DFT results

Crystal, Symmetry, Case, measured, Theory, Remark, Cell volume per atom [Å^3/atom]
HgKRbO2, I4mm, +2.4% uniaxial deformation along [001], -, PET-OMAD-S+D3(BJ) (machine-learned potential), -, 21.5
CoIrRu, P3m1, +1% uniaxial deformation along [11-20], -, GGA-PBEsol, -, 12.8
Ru11Mo, Pmm2, +3% uniaxial strain along [100], -, MS2, -, 13.6
SnPbSTe, P4/mmm, at 3 GPa, -, PET-OMat-S (machine-learned potential), -, 28.8
Hg2SSe, P-4m2, -, -, GGA-PBE, -, 28.9
MoP, P-6m2, -1.6% biaxial strain in the (0001) plane, unstrained MoP (P-6m2): volume 14.35 Å³/atom (diffraction), DFT-LDA, -, 13.7
CdZnPt2F12, P-1, -1.5% biaxial strain in the (001) plane, -, SevenNet-0+D3(BJ) (machine-learned potential), -, 13.2
SnTaBa2O6, P4/mmm, -, -, MACE-MPA-0 (machine-learned potential), -, 15.3
ordered Mg0.375Cd0.125Zn0.5O, Pm, ε_biax = +1.2% in the (001) plane, -, r²SCAN, -, 12.5
ZnGeS2, R-3m, -, -, PET-OMat-S (machine-learned potential), -, 18.4
Ti3C2Sn MAX phase, P63/mmc, -, -, r²SCAN, -, 13.3
ordered Rb0.5Li0.5Te, P63/mmc, -, -, GGA-PBE, -, 38.7
3C-SiC, F-43m, +0.5% biaxial strain in the (001) plane, unstrained SiC (F-43m): volume 10.35 Å³/atom (diffraction), Tersoff (force field), -, 10.2
Na3H6TaO7, R3, ε_biax = +0.8% in the (0001) plane, -, GGA-PBE, -, 10.5
ordered In2S1.5Se1.5, P2/m, ε_biax = +1.5% in the (001) plane, -, SevenNet-0+D3(BJ) (machine-learned potential), -, 24.4
Ba8As4OH2, I4/mmm, -, -, MACE-MPA-0 (machine-learned potential), -, 31.9
AlP, R-3m, -, -, GGA-PBE, -, 21.5
MnTiCa2O6, P4/mmm, -, -, GGA-PBEsol, not the ground state, 10.8
hexagonal close-packed Y, -, at 1.5 GPa, Y (P63/mmc) at ambient pressure: volume 33.18 Å³/atom (diffraction), GGA-PBEsol, -, 30.2
beta-Mo2ZrO8, -, -, volume 13.00 Å³/atom (diffraction), GGA-PBE, -, 13.5
Pd2Si, Fm-3m, -, Pd2Si (P-62m): volume 13.94 Å³/atom (diffraction), SevenNet-0 (machine-learned potential), -, 15.8
ordered WS1.5Se0.5, P21/m, -, -, GFN1-xTB (tight binding), doubtful: it relaxed to a cell whose proportions differ from the given one's by over 8%, 17.5
Al4HfBa, F-43m, -, -, GGA-PBE, -, 21.2
ZnMg2O3, P-3m1, +1% uniaxial deformation along [0001], -, SevenNet-0 (machine-learned potential), -, 9.9
VCdAuF6, P-31c, -, -, PBE+U, -, 15.0
ReTaS2Se2, P3m1, -, -, r2SCAN+rVV10, -, 20.0
ordered InAl0.5Ga0.5O3, R3, ε_biax = -1% in the (0001) plane, -, SevenNet-0 (machine-learned potential), -, 10.9
Nb3Zr4N7, C2/m, -, -, GGA-PBEsol, -, 11.3
Cd4CoDy2Sr3, P4/mmm, -, -, GGA-PBE, -, 28.7
Rh2Co, Fm-3m, -, -, GGA-PBEsol, -, 14.6
HgGeO3, R32, -, -, SevenNet-l3i5 (machine-learned potential), -, 12.2
ordered In0.25Ga0.75N, P-4m2, ε_biax = +1.2% in the (001) plane, -, SevenNet-l3i5 (machine-learned potential), -, 12.9